Calculated properties

According to HSE06, RbCsZn2As2 (space group P-3m1) has a lowest optical phonon frequency at Γ (imaginary shown as negative) of 42.27 cm-1.
At the LDA level, Ge3Si2C (space group P3m1) (+1.6% biaxial strain in the (11-20) plane) shows a N(E) within ~0.2 eV of E_F of 0.101 states/eV per atom, a strain energy per atom of 5.919 meV atom⁻¹ and a half-trace of the in-plane stress tensor (compression negative) of 3.241 GPa.
At the HSE06 level, CaInGeH (space group P3m1) shows a volume per atom of 20.5 Å³/atom.
According to HSE06, tetragonal TiPbO₃ (space group No. 99) (+4.5% (110) biaxial strain, out-of-plane dimension fixed) (remark: doubtful: it relaxed to a cell whose proportions differ from the given one's by over 8%) has a calculated energy gap of 3.27 eV.
At the r2SCAN level, VP₂ (space group No. 12) (ε_[001] = +0.8%, uniaxial) shows a volume per atom of 13.7 Å³/atom.
According to MVS, PtCr₅ (space group No. 65) (remark: doubtful) has a magnetic moment of 0.66 μB/atom.
At the SCAN+rVV10 level, Ca₂RbCl₅ (space group No. 71) (remark: doubtful) shows a directional harmonic mean hole mass ⟨1/m_h*⟩⁻¹ of 2.427 m₀.
When HGaO2 (Pnma) is measured, the volume is 8.19 Å³/atom (diffraction). According to HSE06, HGaO₂ (space group No. 160) has a volume per atom of 8.8 Å³/atom.
According to HSE06, ZrNi4In (space group F-43m) (remark: doubtful: it includes the strain energy of another functional's geometry) has a heat of formation of -0.33 eV per atom.
As measured, NbLaO4 (C2/c) has a refractive index of 2.187 (fergusonite, single crystal, greatest principal value). At the HSE06+BSE level, fergusonite NbLaO₄ (remark: doubtful) shows a lowest direct exciton binding energy of 0.845 eV, an E_X (lowest bright state) of 4.831 eV and a RI at 589 nm (incl. excitons) of 2.231.
At the PBEsol level, CdAuNi₂ (space group No. 123) (ε_[100] = +0.5%, uniaxial) shows a calculated energy gap of 0.00 eV.
According to vdW-DF3-opt2, Pd₃CdMgSi (space group No. 160) (ε_[11̄00] = -1.6%, uniaxial) has a N(E) within ~0.2 eV of E_F of 0.216 states/eV per atom, a strain energy per atom of 2.082 meV atom⁻¹ and a uniaxial tensile stress (negative in compression) of -2.431 GPa.
According to LDA, Rb2PdH6 (space group Fm-3m) has a static dielectric constant ε_0 of 5.6.
According to PBEsol, BaMgOS (space group P63mc) has a lowest optical phonon frequency at Γ (imaginary shown as negative) of 52.11 cm-1, a relative permittivity ε_r (electronic contribution, averaged over directions) of 4.172, a n_avg (long-wavelength limit, mean over directions) of 2.043 and a double refraction (n_e − n_o) of -0.097.
In the lab, unstrained CuI (zinc blende (gamma), F-43m) shows a highest zone-centre phonon of 133.3 cm⁻¹ (single crystal, 10 K, first-order Raman scattering). At the SOGGA level, CuI (space group No. 216) (in the CuAt lattice) (remark: without LO-TO splitting) shows a highest-frequency Γ mode without LO–TO splitting of 107 cm-1.
Measurements on FeB (Pnma) find a volume of 8.23 Å³/atom (300 K, diffraction). According to HSE06, beta-FeB (remark: doubtful) has a volume per atom of 8.9 Å³/atom.
According to HSE06, ZrHfBa₂O₆ (space group No. 225) (at a pressure of 5 GPa) has a calculated minimum direct band gap of 4.984 eV.
At the HSE06 level, NiZrSi₂ (space group No. 129) shows an elastic stiffness c33 of 194.6 GPa, an elastic stiffness c44 of 124.6 GPa, a Poisson's ratio from the Hill-averaged bulk and shear moduli of 0.249, an aggregate compressional wave velocity V_P of 6.747 km/s, a transverse sound velocity v_t of the polycrystalline aggregate of 3.899 km/s and an elastic Debye temperature θ_D of 522.0 K.
According to r2SCAN, MgCN2 (space group R-3m) has a calculated energy gap of 4.29 eV.
When Ir3Mo (P63/mmc) is measured, the volume is 14.29 Å³/atom (diffraction). According to HSE06, D019 Ir₃Mo has a volume per atom of 14.1 Å³/atom.
According to HSE06, Ir₃Mg (space group No. 44) has a lowest optical phonon frequency at Γ (imaginary shown as negative) of 124.3 cm-1.
According to PET-MAD-S 1.6 (machine-learned potential), CdBe₂SSe₂ (space group No. 36) has a heat of formation of -0.93 eV per atom.
At the PBEsol level, Sn₃SiGe₄ (space group No. 8) (at a pressure of 2 GPa) shows a volume per atom of 25.9 Å³/atom.
According to PBEsol, Y2NiMg (space group P4/mmm) (remark: doubtful) has a Fermi-surface average of v_F of 3.770 10⁵ m/s.
According to r2SCAN, In₄As₃P (space group No. 8) has a calculated minimum direct band gap of 0.340 eV.
According to HSE06, SnGe₃RuP₄ (space group No. 1) has a calculated energy gap of 1.70 eV.
At the PET-MAD-S 1.6 (machine-learned potential) level, CdHgSTe (space group No. 160) shows a volume per atom of 30.4 Å³/atom.
According to HSE06, PdCuV₆ (space group No. 200) has a N(E) within ~0.2 eV of E_F of 0.897 states/eV per atom.
According to PBEsol, Ta2Mo2GeSi (space group P4mm) has a lowest optical phonon frequency at Γ (imaginary shown as negative) of 86.79 cm-1.
At the PET-OMAD-S (machine-learned potential) level, Zn₂CaAs₂ (space group No. 164) (biaxially strained by -2% in the (0001) plane) shows a mean phonon thermal conductivity κ_ph at a temperature of 300 K of 4.426 W/mK, a κ_L perpendicular to c at 300 K of 4.918 W/mK, a lattice thermal conductivity in the c direction at 300 K of 3.444 W/mK and a mean κ_lat of the monoisotopic crystal at T = 300 K of 4.470 W/mK.
According to r2SCAN, Be2Ge2PBi3 (space group C2) has a ρ of 6.809 g/cm³, a mean nearest-neighbour (NN) spacing of 2.358 Å, a unit-cell edge length a of 13.09 Å, a b-axis lattice constant of 5.866 Å, a unit-cell edge length c of 5.825 Å and a β angle of the conventional unit cell of 116.4 degrees.
At the HSE06 level, Al₂TaHf (space group No. 65) (remark: doubtful: it includes the strain energy of another functional's geometry) shows a heat of formation of -0.33 eV per atom.